Simulation summary

At the PET-OMat-S (machine-learned potential) level, Cr2O6Y [P-31m] shows a mean atomic volume of 12 Å³ per atom. According to MACE-MPA-0 (machine-learned potential), α-cristobalite GeO2 [P41212] has a mean atomic volume of 16 Å³ per atom. Experiment gives GeO2 (P42/mnm) a volume of 9.21 Å³/atom (diffraction). According to r2SCAN, Sc3RuGa2Al3 [P-62m] has a mean atomic volume of 18 Å³ per atom. According to r2SCAN, BrF2NaSn [P21/m] has a mean atomic volume of 21 Å³ per atom. According to LDA, CdHg4Se2Te3 [R3m] has a mean atomic volume of 31 Å³ per atom. At the PET-MAD-S 1.6 (machine-learned potential) level, SbSc2Se [C2/m] shows a mean atomic volume of 23 Å³ per atom. According to PBEsol, GeNb8 [Fmmm] has a mean atomic volume of 17 Å³ per atom. At the r2SCAN level, GaInPd4Sr2 [C2/c] shows a mean atomic volume of 23 Å³ per atom. According to PBEsol, KAgC2 [P4/mmm] has a mean atomic volume of 23 Å³ per atom. According to HSE06, Cr3NbTa3 [P-6m2] has a mean atomic volume of 15 Å³ per atom. At the PET-MAD-S 1.6 (machine-learned potential) level, CuMg6Pd2 [P-3m1] shows a mean atomic volume of 17 Å³ per atom. At the PBEsol level, GaAlBAs3 [Imm2] (remark: doubtful: it relaxed to a cell whose proportions differ from the given one's by over 8%) shows a mean atomic volume of 20 Å³ per atom. According to PBEsol, FeHf6Ni [I4/mmm] has a mean atomic volume of 18 Å³ per atom. According to PBEsol+U, MgMnO6PbZn [R3] has a mean atomic volume of 11 Å³ per atom. At the HSE06 level, H4PdRb2 [I4/mmm] shows a mean atomic volume of 22 Å³ per atom. In the lab, H4PdRb2 (P42/mnm) shows a volume of 20.60 Å³/atom (diffraction). At the EAM (force field) level, Al5Mo [R32] (remark: doubtful: it relaxed to a cell whose proportions differ from the given one's by over 8%) shows a mean atomic volume of 17 Å³ per atom. When Al5Mo (R-3c) is measured, the volume is 15.47 Å³/atom (diffraction). According to PBEsol, BiGa2Sn2 [I4/mmm] has a mean atomic volume of 25 Å³ per atom. At the SevenNet-0 (machine-learned potential) level, Au2NiSn4 [C2/m] shows a mean atomic volume of 23 Å³ per atom. At the r2SCAN level, AlAsGaInP2 [C2] shows a mean atomic volume of 23 Å³ per atom. According to r2SCAN, Ag2In2STe3 [C2] has a mean atomic volume of 31 Å³ per atom. According to r2SCAN+rVV10, CaLaCuTe3 [P21/m] has a mean atomic volume of 31 Å³ per atom. At the r2SCAN level, Cs2Ni3S4 [Fmmm] shows a mean atomic volume of 24 Å³ per atom. According to r2SCAN, HgSn3SbAs [P21/m] has a mean atomic volume of 27 Å³ per atom. At the PBEsol level, CaGe6Mn4 [I-42m] shows a mean atomic volume of 16 Å³ per atom.